* NaCl-type rubidium hydride: LDA theoretical VBM–CBM gap 2.4 eV; vs experiment: band gap = 4.91 eV (powder, optical transmission)
* RbBrF$_{2}$ in P6$_{3}$/mmc, no. 194: PBEsol ΔH$_{f}$ -1.8 eV atom⁻¹
* intermetallic Ag$_{2}$Al in P2$_{1}$/m, no. 11: HSE06 ΔH$_{f}$ -0.1 eV atom⁻¹
* IrB in P63/mmc: PBEsol lowest optical phonon frequency at Γ (imaginary shown as negative) 163.8 1/cm
* MgCdZnO$_{3}$ (magnesium cadmium zinc oxide) in P3m1, no. 156, +1.5% axial strain in the [1$\bar{1}$00] direction: LDA+U theoretical VBM–CBM gap 0.6 eV
* SbSeCl in P3m1, no. 156: rev-vdW-DF2 mean atomic volume 28 Å³/atom
* Ga5P2As2Sb in R3m, at 3 GPa: HSE06 mean atomic volume 22 Å³/atom
* Ga$_{2}$B$_{4}$As$_{3}$Sb$_{3}$ in P3m1, no. 156, +1% equibiaxial strain in (0001): M08-SO theoretical smallest valence-to-conduction band gap at the same k-point 3.008 eV
* NaCaAsO$_{4}$ in I$\bar{4}$, no. 82: LDA mean atomic volume 17 Å³/atom; vs experiment: NaCaAsO4 (Pnma): volume = 14.32 Å³/atom (173 K, diffraction)
* Sr$_{2}$PbSe$_{3}$ (strontium lead selenide) in P$\bar{3}$m1, no. 164: LDA theoretical smallest valence-to-conduction band gap at the same k-point 1.524 eV
* Mn2GaC MAX phase in P63/mmc: PBEsol density of electronic states g(E) within roughly 0.2 eV on either side of the Fermi level 0.624 states/eV per atom, degree of spin polarisation around E$_{F}$ -21.02 %, arithmetic mean of the Voigt and Reuss shear moduli 101.6 GPa, Hill Young's modulus E$_{H}$ 257.3 GPa, elastic constant C$_{11}$ 296.2 GPa, elastic constant C$_{12}$ 114.4 GPa
* intermetallic Co$_{2}$NiAl in P4/mmm, no. 123: HSE06 magnetization M 0.8 μB/atom
* Si3Ge7 in R3m, -2% biaxial strain in the (0001) plane: AM05 theoretical smallest valence-to-conduction band gap at the same k-point 0.544 eV
* intermetallic Ir$_{5}$Au in P4/mmm, no. 123: SG4 density of electronic states g(E) within roughly 0.2 eV on either side of the Fermi level 0.916 states/eV per atom, arithmetic mean of the Voigt and Reuss shear moduli 162.8 GPa, Hill Young's modulus E$_{H}$ 420.4 GPa, elastic constant C$_{11}$ 623.2 GPa, elastic constant C$_{12}$ 180.7 GPa, elastic constant C$_{13}$ 239.2 GPa
* Rh$_{3}$Zn$_{2}$Sb (rhodium zinc antimonide) in P$\bar{3}$m1, no. 164: PBEsol K$_{0}$ 193 GPa
* Ti8CN in Fm-3m: PBEsol mean atomic volume 14 Å³/atom